Computed values

r2SCAN+SOC predicts that CuTiGe [Pnma, orthorhombic] (remark: doubtful: it includes the strain energy of another functional's geometry) has an E_form of -0.5 eV atom⁻¹.
DFT-r2SCAN gives Nb4VRu [Cmmm, orthorhombic] a ρ of 8.847 g/cm3, an average distance from each atom to its closest neighbor of 2.690 Å, an a-axis lattice constant of 4.565 Å, a lattice constant b of 13.49 Å, a lattice constant c of 3.192 Å and a mean Nb–neighbor distance (8 nearest neighbors) of 2.789 Å.
r2SCAN+rVV10 predicts that a neutral C interstitial in Zr4FeGa [P4/mcc] (24-atom cell, from the pure elements) has a formation energy of -0.4 eV.
DFT-PBEsol gives the (001) surface of Fe2Pd6Au [Fmmm] (11.7 Å film) an electron work function of 4.9 eV.
DFT-r2SCAN predicts that a neutral tin vacancy (V_Sn) (site 2 of 2) in a sheet of HfNbSn2S8 (36-atom cell, chemical potentials of the pure elements) has a formation energy of 3.5 eV.
r2SCAN+D3(BJ)-ATM predicts that NbRuAu [Cmcm, orthorhombic] has an electronic DOS in a window of about ±0.4 eV centered on the Fermi energy of 0.499 states/eV per atom.
DFT-PBEsol gives the (110) surface of Rb2NaCrF6 [Fm-3m] (8.9 Å film) a surface formation energy of 0.5 J/m^2.
In the lab, Ca2CoTeO6 (P21/c) shows an ordered moment of 2.37 μB (for Co, at 2.2 K, by neutron diffraction, on a powder). DFT-HSE06 gives double perovskite Ca2CoTeO6 a calculated widest gap in the density of states around EF of 3.587 eV, a calculated energy of the lowest unoccupied state relative to the highest occupied state of 3.587 eV and a maximum spin magnetic moment on a single atom of 2.707 Bohr magnetons.
DFT-r2SCAN gives CdSnWO6 [P42nm, tetragonal] a V/N of 12 Å3/atom.
DFT-r2SCAN gives Ca2PtCuAl4 [Pm, monoclinic] a V/N of 20 Å3/atom.
DFT-r2SCAN gives Ni6Ag2Co3CuSn4 [Cm] (remark: doubtful) an E_form of 0.1 eV atom⁻¹.
rVV10 predicts that WMoSe2Te2 [Cm, monoclinic] has a bulk modulus of 43 GPa.